Calculated properties

wurtz-stannite Cu2MgSiSe4
functional: first-order quasi-harmonic phonons in HSE06 (with r2SCAN's k-mesh correction)
quasi-harmonic atomic volume at room temperature (HSE06): 22.56 Å3/atom
degree of cancellation of the positive part of the thermal expansion by negative-γ phonon modes at room temperature with the HSE06 hybrid functional: 7 %
expt.: volume 21.98 Å³/atom (293 K, diffraction)

ZnCN2 in I-42d
functional: Meep, on r2SCAN with the gap of HSE06
efficiency of one zone of a flat lens at a wavelength of 532 nm: 20.2 %

PbBiO2I in Cmcm
functional: r²SCAN
magnetic moment per atom: 0.0 μB per atom

TbTiO3F in P2_1/c
functional: HSEsol
remark: 4f moments left out
magnetic moment per atom: 0.0 μB per atom

Mg8In(001) surface in C2/m
functional: r²SCAN
surface energy γ: 0.5 J m⁻²

Ag2HgSnS4 in Pmn2_1
functional: HSE
HSE06 Fermi surface complexity factor for electrons: 0.9
smallest principal electron effective mass (HSE06): 0.14 m₀
HSE06 conduction-band effective mass in the heavy-mass direction: 0.15 m₀
smallest HSE06 direct gap between the first and second conduction bands near the band edge: 1.23 eV
assured Fermi surface complexity factor for electrons from HSE06: 0.9
assured electron density-of-states effective mass (HSE06): 0.14 m₀

InAsTe3 in P2_1/m
functional: rev-vdW-DF2
formation energy from the elements: -0.1 eV atom⁻¹

HfZrRu2 in Fm-3m
functional: r²SCAN
V/N: 17 Å3/atom

Ag2InGaTe4 in I-4
functional: r2SCAN+rVV10
max. principal κL (300 K, BTE, r2SCAN): 1.48 W m-1 K-1

Zr2TiC3 in P-3m1
functional: r²SCAN
formation energy from the elements: -0.9 eV atom⁻¹

SnP2S6 in R3
functional: r2SCAN+rVV10
κL along a at room temperature (BTE, r2SCAN): 7.57 W m-1 K-1
phonon thermal conductivity along b at room temperature from r²SCAN Boltzmann transport calculations: 7.57 W m-1 K-1
κL along c at room temperature (r2SCAN-BTE): 1.51 W m-1 K-1
Λ50 at room temperature (phonon BTE, r2SCAN): 76.4 nm
average lattice thermal conductivity κL at room temperature without isotope scattering (Boltzmann transport equation, r2SCAN): 5.62 W m-1 K-1
proportion of heat-carrying phonon scattering due to four-phonon interactions in an r2SCAN BTE calculation at room temperature: 6.6 %

Mg2Ni3Zn in P63/mmc
functional: r²SCAN
formation energy from the elements: -0.2 eV atom⁻¹

SmZnPO in R-3m
functional: HSE
remark: 4f levels left out
calculated energy gap: 2.0 eV

ScInS3 in Cmc21
functional: DD-r2SCANH with spin-orbit coupling
excess of the smallest direct bandgap over the fundamental bandgap at the DD-r2SCANH level: 0.11 eV

Ca6MoO8 in Fm-3m
functional: r²SCAN
calculated energy gap: 0.5 eV

Zr4Ta2C5 in C2/m
functional: r2SCAN with the coupling to phonons
electronic specific heat coefficient γ calculated with r2SCAN: 8.68 mJ/(mol K²)

Gd4Te7 in P2
functional: r2SCAN+rVV10, harmonic
lowest zone-center optical phonon frequency from r2SCAN (imaginary modes shown as negative): 32 cm^-1
largest vibrational wavenumber at the Brillouin-zone centre (r2SCAN, LO shift omitted): 153 cm^-1
DFT (r2SCAN) frequency of the lowest-lying period-doubling lattice mode (imaginary taken as negative): 25 cm^-1
frequency of the most unstable phonon mode from r2SCAN (negative, or 0 if all modes are stable): 0 cm^-1
highest lattice vibrational frequency from the r2SCAN meta-GGA: 161 cm^-1
average phonon frequency ⟨ω⟩ calculated with r2SCAN: 100 cm^-1

Na2Se2O7 in P-1, temperature: 300
functional: Boltzmann equation in the hybrid HSE06
direction-averaged lattice thermal conductivity κ_lat at room temperature from the HSE06 phonon BTE: 0.851 W m-1 K-1
lowest directional lattice thermal conductivity at room temperature from the Boltzmann transport equation with HSE06: 0.62 W m-1 K-1
HSE06 Boltzmann-transport lattice thermal conductivity anisotropy (highest/lowest direction) at room temperature: 1.68
mean relative phonon linewidth at room temperature (BTE, HSE06): 7.57 %
wave-like tunneling fraction of κL at room temperature from the Boltzmann transport equation with HSE06: 38.14 %

TaWB(101) surface in Cmcm
functional: r²SCAN
vacuum work function: 4.8 eV

ThNCl in P4/nmm
functional: r²SCAN
ρ: 7.98 g cm⁻³
energy above the lowest-energy combination of other phases: -318 meV atom⁻¹
energy of cohesion: 6.45 eV atom⁻¹

Pd6AlSe2 in I4mm
functional: r²SCAN
r2SCAN plasma frequency: 2.91 eV
ρ(300 K) for 8 nm × 8 nm wire from r2SCAN: 76.8 micro-ohm cm
r2SCAN electron-phonon resistivity at 77 K in the Ziman approximation: 16.87 micro-ohm cm
r2SCAN Drude scattering time τ at room temperature: 7.2 fs
temperature coefficient of the phonon-limited resistivity at room temperature in r2SCAN: 0.344 % per K
ρ_max/ρ_min over crystal directions in r2SCAN: 2.35

Mg2SeS in P-4m2
functional: r2SCAN+rVV10, from the elastic constants
longitudinal elastic wave velocity of the polycrystalline aggregate: 5.43 km s⁻¹
vt (polycrystal): 2.62 km s⁻¹
ΘD (elastic): 298 K

ZnSnSbP in Cc
functional: Boltzmann equation in r2SCAN+rVV10
off-diagonal fraction κOD/κL at room temperature (BTE, r2SCAN): 0.46 %
lattice thermal conductivity anisotropy ratio κ_max/κ_min at room temperature (BTE, r2SCAN): 1.04
lowest directional κL at room temperature (r2SCAN, phonon BTE): 13.20 W m-1 K-1
average frequency-normalised phonon linewidth at room temperature (Boltzmann transport, r2SCAN): 0.53 %
average lattice thermal conductivity at room temperature from the Boltzmann transport equation with r2SCAN: 13.42 W m-1 K-1

BaMnP2O7 in P2_1/c, element: O, hole: whole
functional: r2SCAN, with a whole hole
O K-edge E0 (first inflection, FCH): 535.2 eV
full-core-hole first-peak position in O 1s XAS: 537.1 eV
full-core-hole (FCH) O 1s photoabsorption cross section at the lowest-energy peak: 1.723 Mb
position of the most intense feature in the oxygen K-edge spectrum calculated with a full 1s hole: 537.1 eV

Ga2Te3 in Cc
functional: HSEsol
calculated Eg (direct): 1.49 eV
ρ: 5.66 g cm⁻³
energy above the lowest-energy combination of other phases: -2 meV atom⁻¹
expt.: Ga2Te3 (sphalerite, F-43m): density 5.75 g/cm³

MgBe2Te3 in Cc
functional: r2SCAN+rVV10
max. principal κL (300 K, BTE, r2SCAN): 15.99 W m-1 K-1

CaHo2Zn3 in P4/mmm
functional: r²SCAN
remark: 4f moments left out
magnetic moment per atom: 0.0 μB per atom

SrV4O9 in P4/n
functional: r2SCAN+U
remark: the magnetic order is undecided
magnetic moment per atom: 0.0 μB per atom

Cd5Te4S in R3m
functional: r²SCAN
bulk modulus B0: 43 GPa

Ba2InTaO6 in Fm-3m
functional: r2SCAN0
calculated energy gap: 7.1 eV

CuHg2BS4 in I-42m
functional: r2SCANh
magnetic moment per atom: 0.0 μB per atom

HgCdTeS in R3m
functional: Boltzmann equation in r2SCAN+rVV10
average frequency-normalised phonon linewidth at room temperature (Boltzmann transport, r2SCAN): 10.27 %